Computed values

Compound & Symmetry & Case & Theory & Remark & Highest optical phonon frequency at Γ [1/cm] & expt. \\
\hline
Sn$_{2}$P$_{2}$Te$_{5}$ & P$\bar{3}$m1 & using the Ge$_{2}$P$_{2}$Te$_{5}$ cell parameters & r2SCAN+rVV10 & without LO-TO splitting & 263 & - \\
Ta$_{2}$NiAl$_{3}$ & R$\bar{3}$m & - & PET-OMat-S (machine-learned potential) & without LO-TO splitting & 534 & - \\
ZrHfGe$_{2}$O$_{8}$ & Immm & under 5 GPa & optB88-vdW & without LO-TO splitting & 789 & - \\
Sc$_{3}$Ir$_{2}$Ag & Cmmm & - & MACE-MPA-0 (machine-learned potential) & without LO-TO splitting & 241 & - \\
CdZnSi$_{2}$As$_{4}$ & I$\bar{4}$ & biaxial ε$_{∥}$ = -1%, (100) plane & PET-MAD-S 1.6 (machine-learned potential) & without LO-TO splitting & 390 & - \\
Zr3Se2 & I4/mmm & - & BEEF-vdW & without LO-TO splitting & 234 & - \\
Si4CGe3 & P3m1 & - & GFN1-xTB (tight binding) & without LO-TO splitting & 639 & - \\
VNi & Cmmm & - & SevenNet-l3i5 (machine-learned potential) & without LO-TO splitting & 304 & - \\
CaTl$_{2}$I$_{4}$ & C2/m & - & DFT (PBEsol) & without LO-TO splitting & 179 & - \\
ScPd2InGa2 & P-3m1 & - & PET-OMat-S (machine-learned potential) & without LO-TO splitting & 222 & - \\
ZnGe2 & Fm-3m & - & DFT (PBEsol) & without LO-TO splitting & 157 & - \\
m-LaNbO$_{4}$ & - & -1.6% uniaxial deformation along [001] & DFT (r2SCAN) & without LO-TO splitting & 803 & LaNbO4 (C2/c): highest zone-centre phonon = 803 cm⁻¹ (at room temperature, by Raman spectroscopy, on a polycrystal) \\